DFT results

orthorhombic AlO2Tl (space group #62) by r2SCAN, averaged at 300 K → mean hole effective mass m_h* 2.60 m₀
orthorhombic F4Na2Ni (space group #55) by r2SCAN+U → calculated E_g (direct) 5.19 eV
ScRu3C (space group Pm-3m) by r2SCAN+rVV10 → ρ_calc 9.03 g/cc, energy relative to competing phases -1 meV per atom, E_coh 6.69 eV per atom, Fermi-level density of states 0.45 per eV per atom
rhombohedral Ba4PtSe3 (space group #166) by r2SCAN+rVV10 → magnetic moment 0.0 μB per atom
monoclinic Bi4Br2Ru (space group #12) by r2SCAN+rVV10 → calculated bandgap energy 0.6 eV
Sc3Ti2N5 (space group C2/m) by r2SCAN → formation energy from the elements -2.1 eV per atom
Li3Ti2GeB3O12 (space group I-4) by r2SCAN → average volume per atom 10 Å³ per atom
cubic HfIr2Lu (space group #225) by PBEsol → formation energy from the elements -0.9 eV per atom
Rb2LiCoF6 (space group P-3m1) by r2SCAN+U → calculated bandgap energy 3.9 eV
ThIn2 (space group P6/mmm) by r2SCAN → formation energy from the elements -0.4 eV per atom
ZrI2 (space group Pmn21) by vdW-DF3-opt2 → calculated bandgap energy 0.2 eV; vs observed: band gap 0.1 eV (β (WTe2 type), approximate, electrical)
tetragonal GaNbO6Sr2 (space group #139) by r2SCAN+rVV10 → m_e* 1.45 m₀
triclinic CuO8W2Y (space group #2) by r2SCAN+rVV10 → formation energy from the elements -2.5 eV per atom
Dion–Jacobson Ca2O10RbTa3 by HSE06 → magnetic moment 0.0 μB per atom
tetragonal LiO4Re (space group #113) by r2SCAN → average volume per atom 11 Å³ per atom; vs observed: LiO4Re (P-1): volume 14.47 Å³/atom (diffraction)
monoclinic As4ClNaO6 (space group #12) by HSE06 → calculated bandgap energy 4.6 eV
hexagonal LuPb2 (space group #180) by r2SCAN → average volume per atom 28 Å³ per atom; vs observed: LuPb2 (I4/mmm): volume 30.03 Å³/atom (diffraction)
cubic Al2Ce2La3Ru3 (space group #199) by a learned potential, Reuss's bound at 300 K, on a structure that the potential relaxed and DFT didn't → bulk modulus in the Reuss approximation at room temperature computed with a machine-learned force field 70.3 GPa
Zr3Cu3Sb4 (space group I-43d) by r2SCAN, from the Fermi surface → average plasma frequency 2.16 eV
In2TeSe4 (space group I4/m) by r2SCAN → ε_∞ 9.07
rhombohedral BiLuTe3 (space group #160) by r2SCAN+D4 → average volume per atom 34 Å³ per atom
tetragonal HTa (space group #129) by r2SCAN → lowest optic-mode frequency ω_opt,min 150 cm^-1, highest Γ-point phonon frequency without LO–TO splitting 1269 cm^-1, H Einstein frequency (other atoms held fixed) 1228 cm^-1
Rb3AgPdO4 (space group Cmcm) by r2SCAN → calculated bandgap energy 1.0 eV
trigonal CaCu2LiP2 (space group #164) by r2SCAN → average volume per atom 15 Å³ per atom